DFT results

Compound, Symmetry, System, Method, Remark, Calculated band gap [eV], experiment
Mg2CdZnO4, P3m1, "(11-20) surface, 8.3 Å film", HSEsol, -, 2.84, -
Na3Ba3AsSb2, -, "thin film exposing the (10-10) face, approximately 7 Å thick, indexed in the ordered unit cell, with Ca on the outermost Ba sites", HSE, -, 0.57, -
ZrGa2Al3(001) surface, C2/c, slab thickness = 7.8 Å, HSE12s, -, 0.00, -
Ni3Bi2Te2, -, "thin film exposing the (001) face, approximately 12 Å thick, indexed in the ordered unit cell, with As on the outermost Bi sites", r²SCAN, -, 0.00, -
ZrSe2Cl2, C2/m, -, HSE06+D3, -, 1.95, -
RuCu(11-20) surface, P-6m2, slab thickness = 6.5 Å, GGA-PBEsol, -, 0.00, -
CaGa2Ge, P4/mmm, -, AM05, -, 0.00, -
MoMnAs(110) surface, F-43m, slab thickness = 9.9 Å, PBEsol+DMFT, -, 0.00, -
CuNiO2, C2/m, "(100) surface, 12.1 Å film", HSE, doubtful, 2.70, CuNiO2 (phase not stated): band gap = 2.4 eV (sol-gel film on p-Si)
NdTe3, Cmcm, -, HSE06+D3(BJ), -, 0.00, -
Zr4SiC2P(11-20) surface, P-6m2, slab thickness = 6.7 Å, r²SCAN, -, 0.00, -
Ta3Nb4Rh, P4/mmm, -, HSE, -, 0.00, -
CdZnSe2(11-20) surface, R3m, slab thickness = 10.3 Å, GGA-PBEsol, -, 1.40, "bulk CdZnSe2 (alloy, F-43m): band gap = 2.1 eV (experimental value quoted from Adachi's 2009 compilation)"
Ba2Mg2AsPO, Cmcm, -, r²SCAN, -, 0.70, -
BaYNO(110) surface, Pca21, slab thickness = 10.9 Å, HSE, -, 1.78, -
Ti4CuZn, -, "(110) film, about 10 Å thick, with Au for the outermost Cu", HSE, -, 0.00, -